Relaxed structures from a DFT study of interstitial Ni in Si2CN4 (Aea2)

They can include metastable forms and reference structures, such as a clean host or a free molecule. Learned potentials proposed many of the starting structures, and made any amorphous part.

A periodic cell (12 C, 48 N, 1 Ni and 24 Si atoms, charge -4), relaxed in HSE06 with forces of up to 0.33 eV/Å left:
85
Lattice="10.9346 0 0 5.4673 -6.963 -7.2743 5.4673 6.963 -7.2743" pbc="T T T"
C 10.909 -0.014 -14.356
C 16.265 0.129 -14.196
Ni 15.135 -0.523 -13.022
C 13.855 0.125 -12.015
N 13.781 -1.184 -11.737
N 18.801 1.147 -11.721
N 19.077 -1.135 -11.609
N 13.121 1.094 -11.596
C 18.464 -0.027 -11.267
C 17.224 -0.087 -10.182
N 16.783 -1.273 -9.866
Si 16.015 -2.706 -9.76
Si 7.67 -4.161 -9.69
Si 13.217 -4.068 -9.711
Si 10.414 -2.76 -9.672
N 16.75 1.026 -9.676
Si 16.953 2.659 -9.746
Si 11.443 2.871 -9.662
Si 8.696 4.104 -9.674
Si 14.223 4.128 -9.695
C 10.869 0.068 -9.39
N 10.67 -1.115 -9.345
N 11.044 1.252 -9.338
N 11.703 -3.662 -8.96
N 14.441 -3.085 -8.951
N 17.102 -3.815 -8.915
N 8.918 -3.237 -8.924
N 7.49 3.153 -8.908
N 12.95 3.264 -8.909
N 15.696 3.645 -8.925
N 10.213 3.813 -8.925
N 11.434 -5.867 -7.462
Si 5.981 -4.163 -7.253
Si 11.526 -4.223 -7.316
Si 14.214 -2.786 -7.268
Si 15.856 4.115 -7.271
Si 8.722 -2.915 -7.246
Si 7.652 2.78 -7.244
Si 13.138 2.895 -7.232
Si 10.413 4.225 -7.236
C 13.725 0.061 -7.056
N 13.59 1.254 -7.052
N 5.375 5.753 -7.145
N 10.971 5.773 -7.076
N 5.513 -5.78 -7.012
N 8.329 -1.266 -7.004
N 13.856 -1.133 -6.995
C 8.144 -0.078 -7.029
N 7.961 1.109 -6.991
N 7.501 -3.872 -6.481
N 13.007 -3.759 -6.503
N 10.242 -3.286 -6.526
N 15.731 -3.143 -6.5
N 11.602 3.146 -6.507
N 6.128 3.159 -6.488
N 8.883 3.725 -6.515
N 14.333 3.888 -6.472
Si 10.367 -2.864 -4.864
Si 7.624 -4.265 -4.776
Si 13.111 -4.235 -4.809
Si 4.904 -2.795 -4.816
Si 11.474 2.785 -4.831
Si 5.96 2.888 -4.795
Si 8.732 4.211 -4.838
Si 14.099 4.341 -4.759
N 10.553 -1.178 -4.746
C 10.892 -0.032 -4.692
N 5.205 -1.125 -4.599
C 5.374 0.063 -4.577
N 11.226 1.115 -4.605
N 5.532 1.252 -4.513
N 11.632 -3.654 -4.08
N 3.411 -3.212 -4.076
N 8.87 -3.24 -4.089
N 13.002 3.11 -4.097
N 7.502 3.182 -4.107
N 10.203 3.643 -4.081
N 4.754 3.9 -4.079
N 6.141 -3.691 -4.05
C 8.332 0.046 -2.255
N 8.197 1.24 -2.277
N 2.811 -1.219 -2.213
N 8.505 -1.149 -2.225
C 2.694 -0.027 -2.187
N 2.555 1.162 -2.13

A periodic cell (12 C, 48 N, 1 Ni and 24 Si atoms, charge +4), relaxed in HSE06 with forces of up to 0.17 eV/Å left:
85
Lattice="10.9346 0 0 5.4673 -6.963 -7.2743 5.4673 6.963 -7.2743" pbc="T T T"
C 16.409 0.02 -14.363
C 10.915 0.014 -14.271
C 19.067 -0.091 -11.907
C 13.661 0.128 -11.886
N 18.862 1.092 -11.935
N 13.593 1.321 -11.896
N 19.268 -1.277 -11.834
N 13.723 -1.074 -11.822
Si 7.615 -4.182 -9.717
Si 13.143 -4.107 -9.72
Si 10.389 -2.877 -9.747
Si 15.848 -2.774 -9.696
Si 11.467 2.78 -9.738
Si 16.89 2.823 -9.703
Si 8.725 4.053 -9.723
Si 14.181 4.162 -9.688
N 10.72 -1.231 -9.553
C 10.921 -0.047 -9.557
N 11.13 1.136 -9.512
C 16.378 0.012 -9.392
N 16.537 1.2 -9.396
N 16.206 -1.173 -9.308
N 11.626 -3.819 -8.98
N 17.058 -3.787 -8.966
N 8.88 -3.261 -8.985
N 12.965 3.173 -8.963
N 10.224 3.717 -8.965
N 15.701 3.825 -8.953
N 14.338 -3.175 -8.943
N 7.489 3.146 -8.946
Si 6.004 -4.131 -7.274
Si 11.429 -4.133 -7.29
Si 14.18 -2.853 -7.269
Si 8.732 -2.794 -7.332
N 8.41 -1.087 -7.271
Si 13.083 2.823 -7.292
Si 7.675 2.866 -7.259
Si 10.387 4.178 -7.311
Si 15.84 4.161 -7.273
C 8.266 0.07 -7.078
N 10.819 5.792 -7.142
N 5.73 -5.781 -6.991
N 11.064 -5.752 -7.007
N 13.874 -1.189 -6.959
C 13.622 -0.017 -7.005
N 13.359 1.157 -6.97
N 16.119 5.804 -6.964
N 8.153 1.259 -6.739
N 6.136 3.185 -6.551
N 12.941 -3.779 -6.535
N 7.49 -3.661 -6.535
N 15.683 -3.206 -6.527
N 10.233 -3.119 -6.548
N 11.584 3.193 -6.537
N 14.337 3.711 -6.53
N 8.864 3.895 -6.542
Si 13.097 -4.218 -4.865
Si 7.681 -4.034 -4.864
Si 4.892 -2.84 -4.853
Si 10.414 -2.784 -4.863
Si 5.991 2.795 -4.894
Si 11.346 2.843 -4.864
Si 8.723 4.323 -4.876
Si 14.139 4.059 -4.847
C 5.61 -0.041 -4.668
C 10.751 0.071 -4.686
N 6.134 1.076 -4.665
Ni 8.311 1.3 -4.666
N 10.525 1.29 -4.678
N 5.175 -1.143 -4.63
N 10.841 -1.111 -4.648
N 7.558 3.189 -4.172
N 11.601 -3.774 -4.104
N 6.158 -3.726 -4.113
N 3.395 -3.25 -4.115
N 8.876 -3.025 -4.111
N 12.909 3.038 -4.133
N 4.724 3.622 -4.117
N 10.228 3.923 -4.115
N 8.175 1.195 -2.595
C 8.243 0.011 -2.266
N 2.92 -1.243 -2.152
C 2.677 -0.065 -2.157
N 8.335 -1.151 -2.054
N 2.437 1.112 -2.1

A periodic cell (12 C, 48 N, 1 Ni and 24 Si atoms, charge +4), relaxed in DD-RSH-CAM with forces of up to 0.13 eV/Å left:
85
Lattice="10.9346 0 0 5.4673 -6.963 -7.2743 5.4673 6.963 -7.2743" pbc="T T T"
C 16.45 0.001 -14.354
C 10.923 0.009 -14.279
N 18.872 1.112 -11.957
N 19.338 -1.235 -11.865
N 13.825 -1.062 -11.855
C 19.105 -0.061 -11.923
C 13.672 0.12 -11.897
N 13.518 1.298 -11.892
Si 7.622 -4.209 -9.688
Si 13.143 -4.095 -9.701
Si 10.376 -2.878 -9.713
Si 15.858 -2.792 -9.666
Si 11.458 2.793 -9.696
Si 16.91 2.814 -9.666
Si 8.717 4.086 -9.677
Si 14.188 4.147 -9.662
N 10.724 -1.225 -9.574
C 10.95 -0.05 -9.56
N 11.173 1.123 -9.515
N 16.168 -1.162 -9.366
C 16.34 0.015 -9.424
N 16.509 1.196 -9.422
N 8.876 -3.254 -8.95
N 11.631 -3.801 -8.944
N 17.069 -3.774 -8.932
N 14.353 -3.203 -8.908
N 7.502 3.121 -8.912
N 12.952 3.207 -8.923
N 10.216 3.704 -8.928
N 15.698 3.795 -8.918
Si 5.998 -4.127 -7.262
Si 11.454 -4.136 -7.261
Si 8.726 -2.821 -7.305
Si 13.085 2.82 -7.261
Si 10.386 4.159 -7.291
Si 14.19 -2.829 -7.245
N 8.429 -1.103 -7.196
Si 7.68 2.852 -7.236
Si 15.847 4.15 -7.248
N 10.801 5.787 -7.117
N 5.724 -5.791 -6.991
N 11.184 -5.787 -7.021
N 13.924 -1.158 -7.009
C 8.272 0.045 -7.025
C 13.655 0.001 -7.033
N 13.379 1.166 -6.994
N 16.127 5.804 -6.979
N 8.147 1.233 -6.692
N 7.474 -3.665 -6.501
N 12.942 -3.731 -6.497
N 10.218 -3.185 -6.513
N 15.677 -3.231 -6.491
N 6.146 3.2 -6.514
N 11.592 3.205 -6.5
N 14.343 3.719 -6.496
N 8.88 3.854 -6.506
Si 6 2.813 -4.858
Si 8.73 4.306 -4.854
Si 13.106 -4.176 -4.839
Si 7.666 -4.048 -4.837
Si 4.903 -2.832 -4.827
Si 10.409 -2.817 -4.841
Si 11.348 2.829 -4.837
Si 14.144 4.059 -4.815
N 5.224 -1.134 -4.656
N 10.798 -1.133 -4.676
C 5.638 -0.032 -4.67
C 10.739 0.042 -4.696
N 6.154 1.085 -4.654
Ni 8.332 1.256 -4.672
N 10.53 1.26 -4.685
N 11.616 -3.764 -4.064
N 6.161 -3.709 -4.069
N 3.414 -3.25 -4.076
N 8.887 -3.079 -4.076
N 12.892 3.093 -4.097
N 7.524 3.264 -4.119
N 4.713 3.614 -4.083
N 10.208 3.865 -4.073
N 8.169 1.197 -2.645
C 8.27 0.019 -2.307
N 2.888 -1.241 -2.193
C 2.677 -0.067 -2.205
N 2.458 1.106 -2.188
N 8.393 -1.132 -2.107

A periodic cell (12 C, 48 N, 1 Ni and 24 Si atoms, charge +4, net moment 2 μB), relaxed in DD-RSH-CAM:
85
Lattice="10.9346 0 0 5.4673 -6.963 -7.2743 5.4673 6.963 -7.2743" pbc="T T T"
C 16.413 0.006 -14.353
C 10.939 0.009 -14.264
N 19.312 -1.233 -11.882
N 13.765 -1.094 -11.861
C 19.101 -0.055 -11.919
C 13.647 0.095 -11.904
N 18.907 1.122 -11.937
N 13.506 1.273 -11.911
Si 7.644 -4.208 -9.697
Si 13.136 -4.117 -9.696
Si 10.389 -2.851 -9.714
Si 15.865 -2.771 -9.68
Si 11.446 2.79 -9.703
Si 16.924 2.801 -9.684
Si 8.715 4.108 -9.688
Si 14.195 4.146 -9.672
N 10.746 -1.214 -9.537
C 10.95 -0.037 -9.541
N 11.17 1.137 -9.493
C 16.345 0.017 -9.416
N 16.518 1.194 -9.414
N 16.152 -1.158 -9.338
N 11.636 -3.793 -8.954
N 8.888 -3.247 -8.961
N 17.081 -3.756 -8.94
N 14.359 -3.215 -8.923
N 7.506 3.131 -8.926
N 12.958 3.203 -8.937
N 10.22 3.728 -8.941
N 15.707 3.789 -8.93
Si 11.441 -4.154 -7.275
Si 6.028 -4.034 -7.276
Si 14.191 -2.914 -7.264
Si 8.751 -2.811 -7.318
Si 7.694 2.843 -7.26
Si 13.068 2.898 -7.276
Si 15.841 4.06 -7.266
Si 10.383 4.176 -7.298
N 8.419 -1.112 -7.202
C 8.262 0.041 -7.053
N 10.77 5.792 -7.084
N 5.722 -5.781 -6.967
N 11.136 -5.781 -7.039
N 13.878 -1.18 -6.996
C 13.621 -0.011 -7.028
N 13.383 1.161 -6.98
N 16.157 5.8 -6.951
N 8.134 1.228 -6.739
N 12.942 -3.756 -6.501
N 7.498 -3.673 -6.508
N 10.234 -3.165 -6.52
N 15.683 -3.219 -6.498
N 6.163 3.2 -6.513
N 11.589 3.195 -6.509
N 14.35 3.719 -6.504
N 8.882 3.841 -6.513
Si 5.995 2.806 -4.852
Si 8.738 4.292 -4.863
Si 13.116 -4.192 -4.83
Si 7.674 -4.063 -4.834
Si 4.901 -2.833 -4.815
Si 10.417 -2.816 -4.845
Si 11.37 2.841 -4.838
Si 14.15 4.09 -4.815
N 5.197 -1.138 -4.672
N 10.795 -1.13 -4.662
C 5.594 -0.029 -4.673
C 10.768 0.047 -4.679
N 6.09 1.09 -4.653
Ni 8.34 1.289 -4.658
N 10.589 1.265 -4.667
N 11.619 -3.764 -4.075
N 6.166 -3.717 -4.081
N 3.41 -3.232 -4.085
N 8.891 -3.087 -4.082
N 12.918 3.089 -4.108
N 7.558 3.193 -4.138
N 4.737 3.659 -4.094
N 10.222 3.875 -4.083
N 8.156 1.18 -2.567
C 8.258 0.001 -2.261
N 2.873 -1.228 -2.178
C 2.668 -0.055 -2.188
N 8.401 -1.152 -2.073
N 2.434 1.117 -2.148

A periodic cell (12 C, 48 N, 1 Ni and 24 Si atoms, charge +2, net moment 2 μB), relaxed in DD-RSH-CAM with forces of up to 0.27 eV/Å left:
85
Lattice="10.9346 0 0 5.4673 -6.963 -7.2743 5.4673 6.963 -7.2743" pbc="T T T"
C 16.382 0.015 -14.375
C 10.935 0.012 -14.31
N 13.756 -1.089 -11.864
C 19.086 -0.062 -11.898
C 13.644 0.101 -11.908
N 18.874 1.113 -11.905
N 13.526 1.281 -11.905
N 19.295 -1.238 -11.847
Si 7.628 -4.199 -9.705
Si 13.141 -4.095 -9.699
Si 10.377 -2.85 -9.721
Si 15.862 -2.782 -9.677
Si 11.453 2.794 -9.71
Si 16.911 2.817 -9.687
Si 8.716 4.106 -9.7
Si 14.187 4.125 -9.67
N 10.733 -1.213 -9.552
C 10.931 -0.034 -9.568
N 11.126 1.142 -9.545
N 16.529 1.196 -9.451
N 16.21 -1.164 -9.386
C 16.368 0.016 -9.447
N 11.63 -3.785 -8.962
N 8.876 -3.237 -8.964
N 17.071 -3.775 -8.948
N 14.352 -3.196 -8.926
N 7.499 3.145 -8.932
N 12.955 3.184 -8.94
N 10.219 3.727 -8.947
N 15.697 3.791 -8.937
Si 5.982 -4.136 -7.273
Si 11.444 -4.144 -7.278
Si 8.721 -2.818 -7.317
Si 14.168 -2.82 -7.252
Si 13.106 2.797 -7.266
Si 7.669 2.865 -7.261
Si 10.401 4.166 -7.299
Si 15.84 4.169 -7.265
N 8.415 -1.102 -7.203
N 11.047 -5.763 -7.059
C 8.26 0.052 -7.056
N 10.789 5.794 -7.11
N 5.697 -5.78 -7.016
N 13.798 -1.195 -7.013
C 13.611 -0.019 -7.046
N 13.414 1.157 -7.021
N 16.169 5.804 -7.017
N 8.136 1.241 -6.746
N 12.949 -3.798 -6.518
N 7.476 -3.672 -6.516
N 10.222 -3.154 -6.533
N 15.681 -3.199 -6.514
N 6.144 3.203 -6.526
N 11.598 3.2 -6.521
N 14.343 3.738 -6.518
N 8.882 3.847 -6.519
Si 13.113 -4.198 -4.85
Si 7.66 -4.06 -4.854
Si 4.892 -2.837 -4.85
Si 10.408 -2.816 -4.855
Si 5.98 2.813 -4.876
Si 11.369 2.852 -4.862
Si 14.142 4.09 -4.852
Si 8.726 4.291 -4.865
N 10.766 -1.123 -4.656
C 5.591 -0.028 -4.671
C 10.75 0.054 -4.685
N 6.09 1.093 -4.657
Ni 8.324 1.31 -4.656
N 10.572 1.272 -4.672
N 5.203 -1.138 -4.647
N 11.617 -3.752 -4.085
N 6.159 -3.709 -4.089
N 3.412 -3.249 -4.091
N 8.885 -3.093 -4.091
N 12.906 3.107 -4.113
N 7.544 3.194 -4.147
N 4.724 3.656 -4.098
N 10.21 3.871 -4.091
N 8.15 1.186 -2.568
C 8.246 0 -2.276
N 2.89 -1.224 -2.212
C 2.69 -0.049 -2.226
N 2.487 1.126 -2.208
N 8.368 -1.158 -2.119

A periodic cell (12 C, 48 N, 1 Ni and 24 Si atoms, charge -1, net moment 1 μB), relaxed in DD-RSH-CAM with forces of up to 0.14 eV/Å left:
85
Lattice="10.9346 0 0 5.4673 -6.963 -7.2743 5.4673 6.963 -7.2743" pbc="T T T"
C 16.404 -0.02 -14.344
C 11.071 0.046 -14.23
Ni 12.272 -0.805 -13.106
C 13.529 0.043 -12.046
N 19.333 -1.188 -11.892
C 19.142 -0.012 -11.917
N 18.943 1.163 -11.891
N 13.827 -1.185 -11.826
N 13.786 1.217 -11.664
Si 13.146 -4.159 -9.69
Si 7.662 -4.144 -9.692
Si 10.409 -2.84 -9.683
Si 15.871 -2.813 -9.699
Si 11.479 2.794 -9.688
Si 16.934 2.812 -9.684
Si 8.742 4.136 -9.689
Si 14.206 4.145 -9.691
N 10.739 -1.194 -9.477
N 16.166 -1.163 -9.491
C 10.935 -0.018 -9.478
C 16.397 0.004 -9.495
N 11.12 1.158 -9.431
N 16.645 1.169 -9.445
N 11.644 -3.771 -8.924
N 17.122 -3.71 -8.935
N 8.911 -3.234 -8.925
N 14.374 -3.217 -8.929
N 7.51 3.197 -8.929
N 12.976 3.195 -8.93
N 10.244 3.746 -8.932
N 15.704 3.746 -8.933
N 16.272 -5.763 -7.354
Si 5.959 -4.207 -7.288
Si 11.469 -4.162 -7.259
Si 14.21 -2.836 -7.261
Si 7.675 2.788 -7.263
Si 13.146 2.806 -7.266
Si 10.405 4.123 -7.261
Si 15.879 4.168 -7.265
Si 8.706 -2.881 -7.25
N 11.144 -5.809 -7.061
C 8.185 -0.048 -7.07
C 13.661 -0.018 -7.075
N 8.014 1.134 -7.07
N 13.471 1.159 -7.057
N 8.358 -1.229 -7.032
N 13.846 -1.195 -7.045
N 10.734 5.769 -7.045
N 16.176 5.78 -7.034
N 7.494 -3.862 -6.506
N 12.971 -3.771 -6.502
N 10.229 -3.23 -6.503
N 15.713 -3.193 -6.503
N 6.166 3.163 -6.513
N 11.641 3.189 -6.505
N 8.907 3.729 -6.503
N 14.377 3.73 -6.502
Si 7.725 -4.221 -4.815
Si 13.144 -4.156 -4.837
Si 4.967 -2.855 -4.837
Si 10.407 -2.824 -4.839
Si 6.005 2.792 -4.841
Si 11.466 2.817 -4.835
Si 14.21 4.132 -4.845
Si 8.717 4.176 -4.831
N 10.796 -1.185 -4.665
C 10.962 -0.006 -4.661
N 5.319 -1.214 -4.585
C 5.484 -0.033 -4.627
N 5.646 1.148 -4.626
N 11.135 1.172 -4.623
N 6.182 -3.822 -4.084
N 11.642 -3.765 -4.077
N 3.448 -3.219 -4.08
N 8.892 -3.135 -4.096
N 7.508 3.17 -4.084
N 12.977 3.196 -4.088
N 4.773 3.735 -4.077
N 10.234 3.753 -4.087
N 2.945 -1.18 -2.205
C 2.728 -0.007 -2.226
C 8.204 -0.009 -2.192
N 2.517 1.166 -2.216
N 7.992 1.162 -2.206
N 8.394 -1.185 -2.15

A periodic cell (12 C, 48 N, 1 Ni and 24 Si atoms, charge -1, net moment 1 μB), relaxed in DD-RSH-CAM with forces of up to 0.20 eV/Å left:
85
Lattice="10.9346 0 0 5.4673 -6.963 -7.2743 5.4673 6.963 -7.2743" pbc="T T T"
C 16.403 -0.013 -14.343
C 11.111 0.067 -14.242
Ni 12.344 -0.79 -13.192
C 13.514 0.077 -12.087
N 19.345 -1.185 -11.897
C 19.144 -0.01 -11.922
N 18.941 1.164 -11.897
N 13.819 -1.174 -11.82
N 13.823 1.214 -11.61
Si 13.144 -4.157 -9.688
Si 7.66 -4.146 -9.692
Si 10.406 -2.837 -9.681
Si 15.868 -2.817 -9.694
Si 11.477 2.795 -9.685
Si 16.934 2.802 -9.685
Si 8.738 4.13 -9.686
Si 14.205 4.148 -9.694
N 10.73 -1.19 -9.478
N 16.178 -1.171 -9.483
C 10.931 -0.015 -9.47
C 16.402 -0.003 -9.493
N 11.119 1.16 -9.422
N 16.652 1.161 -9.443
N 11.641 -3.766 -8.922
N 17.121 -3.717 -8.936
N 8.909 -3.239 -8.925
N 14.371 -3.217 -8.924
N 7.51 3.189 -8.926
N 12.972 3.203 -8.929
N 10.242 3.747 -8.93
N 15.701 3.736 -8.939
N 16.218 -5.77 -7.385
Si 5.948 -4.224 -7.291
Si 11.466 -4.156 -7.258
Si 14.211 -2.833 -7.257
Si 7.675 2.779 -7.26
Si 13.143 2.81 -7.267
Si 10.399 4.13 -7.26
Si 15.877 4.164 -7.274
Si 8.696 -2.894 -7.247
N 11.145 -5.804 -7.061
C 8.18 -0.057 -7.064
C 13.665 -0.013 -7.074
N 8.024 1.128 -7.057
N 13.467 1.163 -7.056
N 8.337 -1.24 -7.033
N 13.857 -1.188 -7.044
N 5.293 5.771 -7.043
N 10.727 5.776 -7.047
N 7.493 -3.896 -6.507
N 12.966 -3.762 -6.498
N 10.222 -3.233 -6.499
N 15.713 -3.2 -6.5
N 6.162 3.153 -6.513
N 11.637 3.197 -6.508
N 14.375 3.737 -6.505
N 8.893 3.751 -6.504
Si 7.734 -4.245 -4.806
Si 13.139 -4.153 -4.834
Si 4.969 -2.861 -4.834
Si 10.4 -2.818 -4.837
Si 6.006 2.787 -4.839
Si 11.464 2.82 -4.839
Si 14.209 4.132 -4.848
Si 8.717 4.193 -4.816
N 10.798 -1.182 -4.664
C 10.967 -0.003 -4.662
N 5.312 -1.215 -4.583
C 5.482 -0.036 -4.621
N 5.647 1.146 -4.616
N 11.144 1.175 -4.627
N 6.184 -3.83 -4.082
N 11.636 -3.764 -4.077
N 3.447 -3.222 -4.078
N 8.885 -3.129 -4.098
N 7.506 3.173 -4.082
N 12.975 3.2 -4.087
N 4.776 3.744 -4.08
N 10.235 3.752 -4.083
N 2.932 -1.187 -2.189
C 2.724 -0.011 -2.226
C 8.204 -0.006 -2.187
N 2.521 1.162 -2.222
N 7.978 1.162 -2.203
N 8.404 -1.18 -2.144

A periodic cell (12 C, 48 N, 1 Ni and 24 Si atoms, charge -4), relaxed in DD-RSH-CAM with forces of up to 0.14 eV/Å left:
85
Lattice="10.9346 0 0 5.4673 -6.963 -7.2743 5.4673 6.963 -7.2743" pbc="T T T"
C 10.913 -0.014 -14.363
C 16.26 0.15 -14.205
Ni 15.125 -0.521 -13.052
C 13.854 0.145 -12.038
N 13.785 -1.175 -11.787
N 18.78 1.14 -11.724
N 19.06 -1.146 -11.612
N 13.114 1.1 -11.612
C 18.457 -0.034 -11.277
C 17.216 -0.086 -10.184
N 16.749 -1.256 -9.873
Si 16.012 -2.697 -9.755
Si 7.669 -4.16 -9.682
Si 13.21 -4.086 -9.7
Si 10.413 -2.772 -9.665
N 16.792 1.042 -9.682
Si 16.961 2.671 -9.736
Si 11.445 2.856 -9.655
Si 8.706 4.104 -9.666
Si 14.223 4.125 -9.684
N 10.673 -1.12 -9.386
C 10.882 0.054 -9.418
N 11.067 1.228 -9.359
N 17.114 -3.787 -8.906
N 11.706 -3.659 -8.945
N 8.921 -3.248 -8.908
N 14.441 -3.113 -8.941
N 7.485 3.185 -8.892
N 12.951 3.258 -8.898
N 15.693 3.641 -8.909
N 10.208 3.779 -8.907
N 11.452 -5.861 -7.456
Si 5.985 -4.157 -7.251
Si 11.528 -4.22 -7.304
Si 14.218 -2.797 -7.26
Si 15.851 4.116 -7.258
Si 8.727 -2.897 -7.236
Si 7.66 2.799 -7.235
Si 13.139 2.882 -7.224
Si 10.424 4.23 -7.235
C 13.718 0.049 -7.068
N 13.551 1.231 -7.055
N 10.933 5.785 -7.098
N 16.264 5.763 -7.134
N 5.567 -5.791 -7.043
N 8.365 -1.234 -7.027
N 13.881 -1.134 -7.023
C 8.165 -0.055 -7.045
N 7.971 1.123 -7.009
N 7.492 -3.833 -6.47
N 13.004 -3.749 -6.487
N 10.239 -3.286 -6.512
N 15.723 -3.173 -6.482
N 6.14 3.184 -6.476
N 11.615 3.167 -6.492
N 8.892 3.732 -6.499
N 14.337 3.858 -6.453
Si 10.372 -2.86 -4.853
Si 7.627 -4.256 -4.771
Si 13.106 -4.239 -4.797
Si 4.903 -2.805 -4.805
Si 11.457 2.792 -4.827
Si 5.958 2.877 -4.794
Si 8.713 4.211 -4.823
N 10.57 -1.173 -4.734
C 10.882 -0.026 -4.697
Si 14.091 4.328 -4.745
N 5.191 -1.129 -4.618
C 5.38 0.049 -4.604
N 11.192 1.121 -4.631
N 5.559 1.228 -4.556
N 11.634 -3.649 -4.067
N 3.418 -3.231 -4.06
N 8.881 -3.246 -4.074
N 12.976 3.124 -4.08
N 7.49 3.19 -4.091
N 10.194 3.658 -4.074
N 4.739 3.859 -4.061
N 6.147 -3.686 -4.036
C 8.317 0.033 -2.255
N 8.17 1.216 -2.287
N 2.871 -1.204 -2.218
N 8.501 -1.153 -2.225
C 2.714 -0.024 -2.198
N 2.539 1.154 -2.154

A periodic cell (12 C, 48 N, 1 Ni and 24 Si atoms, charge +4, net moment 4 μB), relaxed in DD-RSH-CAM with forces of up to 0.10 eV/Å left:
85
Lattice="10.9346 0 0 5.4673 -6.963 -7.2743 5.4673 6.963 -7.2743" pbc="T T T"
C 16.397 0.016 -14.38
C 10.927 0.01 -14.313
N 19.279 -1.247 -11.859
N 13.745 -1.088 -11.853
C 19.081 -0.068 -11.918
C 13.644 0.103 -11.907
N 18.879 1.108 -11.937
N 13.537 1.285 -11.911
Si 7.608 -4.095 -9.711
Si 13.131 -4.119 -9.707
Si 10.393 -2.847 -9.733
Si 15.846 -2.771 -9.688
Si 11.465 2.782 -9.723
Si 16.894 2.808 -9.694
Si 8.738 4 -9.711
Si 14.194 4.151 -9.685
C 10.94 -0.035 -9.552
N 10.731 -1.21 -9.546
N 11.159 1.139 -9.502
C 16.36 0.012 -9.425
N 16.544 1.188 -9.428
N 16.165 -1.163 -9.344
N 11.626 -3.795 -8.967
N 17.064 -3.769 -8.951
N 8.888 -3.249 -8.966
N 10.224 3.72 -8.951
N 14.346 -3.21 -8.931
N 7.487 3.157 -8.931
N 12.957 3.203 -8.947
N 15.698 3.798 -8.944
Si 6 -4.144 -7.267
Si 11.429 -4.143 -7.286
Si 14.195 -2.919 -7.267
Si 8.73 -2.802 -7.311
Si 7.666 2.86 -7.251
Si 13.08 2.901 -7.283
Si 10.383 4.177 -7.298
Si 15.85 4.17 -7.273
N 8.415 -1.096 -7.234
N 11.084 -5.766 -7.054
C 8.255 0.055 -7.074
N 10.77 5.799 -7.142
N 5.724 -5.787 -7.041
N 13.863 -1.185 -6.989
C 13.617 -0.014 -7.035
N 13.369 1.157 -6.992
N 16.141 5.808 -7.016
N 8.129 1.241 -6.755
N 12.934 -3.765 -6.515
N 7.484 -3.668 -6.524
N 15.686 -3.203 -6.514
N 10.227 -3.149 -6.533
N 6.141 3.198 -6.533
N 11.588 3.2 -6.521
N 14.351 3.715 -6.516
N 8.875 3.853 -6.526
Si 13.101 -4.214 -4.852
Si 7.673 -4.06 -4.86
Si 10.41 -2.81 -4.856
Si 5.981 2.811 -4.881
Si 11.355 2.848 -4.852
Si 8.719 4.302 -4.87
Si 4.905 -2.834 -4.843
Si 14.151 4.095 -4.848
N 10.806 -1.125 -4.665
C 5.578 -0.029 -4.672
C 10.765 0.052 -4.693
N 6.077 1.088 -4.667
Ni 8.322 1.293 -4.669
N 10.585 1.27 -4.68
N 5.16 -1.133 -4.64
N 7.544 3.192 -4.15
N 11.615 -3.761 -4.088
N 6.166 -3.713 -4.093
N 3.405 -3.251 -4.101
N 8.886 -3.078 -4.098
N 12.911 3.09 -4.117
N 4.722 3.649 -4.103
N 10.21 3.882 -4.096
N 8.144 1.182 -2.586
C 8.241 0.001 -2.278
N 2.931 -1.22 -2.157
C 2.692 -0.046 -2.167
N 8.362 -1.154 -2.104
N 2.459 1.128 -2.122

A periodic cell (12 C, 48 N and 24 Si atoms), relaxed in DD-RSH-CAM with forces of up to 0.34 eV/Å left:
84
Lattice="10.9346 0 0 5.4673 -6.963 -7.2743 5.4673 6.963 -7.2743" pbc="T T T"
C 10.92 0.01 -14.328
C 16.389 -0.003 -14.331
N 13.845 -1.173 -11.89
N 19.329 -1.172 -11.892
C 13.658 0.004 -11.909
C 19.121 0.001 -11.896
N 13.471 1.181 -11.888
N 18.912 1.174 -11.857
Si 7.656 -4.143 -9.674
Si 13.128 -4.139 -9.675
Si 10.396 -2.82 -9.678
Si 15.861 -2.81 -9.674
Si 11.456 2.817 -9.676
Si 16.916 2.824 -9.678
Si 8.719 4.147 -9.675
Si 14.187 4.152 -9.676
N 10.728 -1.178 -9.46
N 16.198 -1.168 -9.464
C 10.927 -0.002 -9.482
C 16.386 0.009 -9.479
N 11.127 1.173 -9.463
N 16.57 1.186 -9.451
N 11.622 -3.762 -8.915
N 17.089 -3.755 -8.916
N 8.893 -3.206 -8.917
N 14.356 -3.191 -8.917
N 7.485 3.208 -8.918
N 12.957 3.209 -8.917
N 10.222 3.755 -8.919
N 15.692 3.772 -8.919
Si 7.658 2.821 -7.251
Si 13.129 2.822 -7.251
Si 10.393 4.142 -7.254
Si 15.862 4.155 -7.253
Si 11.455 -4.151 -7.25
Si 5.981 -4.136 -7.249
Si 8.721 -2.816 -7.25
Si 14.182 -2.816 -7.248
C 8.189 0.002 -7.06
C 13.654 0.001 -7.056
N 13.488 1.181 -7.053
N 5.636 -5.775 -7.029
N 11.119 -5.791 -7.028
N 8.384 -1.174 -7.037
N 13.812 -1.183 -7.011
N 7.994 1.178 -7.043
N 10.724 5.785 -7.046
N 16.203 5.795 -7.038
N 7.487 -3.755 -6.494
N 12.958 -3.771 -6.489
N 10.226 -3.204 -6.493
N 15.688 -3.191 -6.49
N 6.156 3.21 -6.492
N 11.626 3.207 -6.491
N 8.893 3.755 -6.492
N 14.361 3.765 -6.496
Si 7.66 -4.142 -4.828
Si 13.124 -4.148 -4.821
Si 4.923 -2.814 -4.821
Si 10.389 -2.812 -4.826
Si 5.99 2.821 -4.825
Si 11.455 2.822 -4.826
Si 8.721 4.149 -4.828
Si 14.187 4.147 -4.83
N 5.255 -1.172 -4.594
N 10.728 -1.171 -4.61
C 5.457 0.002 -4.627
C 10.922 0.005 -4.633
N 5.66 1.176 -4.619
N 11.114 1.181 -4.615
N 6.157 -3.758 -4.069
N 11.621 -3.752 -4.069
N 3.422 -3.207 -4.065
N 8.887 -3.196 -4.069
N 7.492 3.209 -4.068
N 12.958 3.207 -4.067
N 4.752 3.756 -4.07
N 10.223 3.764 -4.067
N 2.921 -1.172 -2.189
N 8.374 -1.171 -2.184
C 2.72 0.002 -2.206
C 8.192 0.007 -2.207
N 2.518 1.177 -2.183
N 8.01 1.184 -2.189
